[r²SCAN] rock-salt ZrB (space group Fm3̄m): net magnetic moment μ = 0.00 μ_B/atom
[HSE06] β-OsP₄: ΔEf = -0.53 eV per atom
[r²SCAN] SrNiAl4 (space group Cmcm), (010) surface (remark: on (010), nearest to Al): NH₃ dissociation barrier relative to the adsorbed molecule at the r2SCAN level = 0.58 eV, energy of the NH₃ dissociation transition state with the r2SCAN functional = -0.22 eV
[r²SCAN] Ag₃InF₆ (space group P2₁/c): net magnetic moment μ = 0.00 μ_B/atom
[r²SCAN] BaAgP (space group P6₃/mmc): volume per atom = 26.2 Å3/atom [measured: volume = 25.76 Å³/atom (diffraction)]
[derived from HSE06, and from the study of self-trapping (r²SCAN+rVV10, with the carrier's self-interaction removed)] RbSnBr3 (space group Pnma): calculated band gap Eg less the depth of the STH state = 1.42 eV
[r²SCAN+rVV10] Rb2Zn5As4 (space group Cmcm): ρ = 5.55 g/cm3, energy above the convex hull of competing phases = -7 meV atom⁻¹, cohesive energy per atom = 2.47 eV per atom
[r²SCAN] Nb₅Ge(131) (space group Cmmm): γ_surf = 2.07 J/m²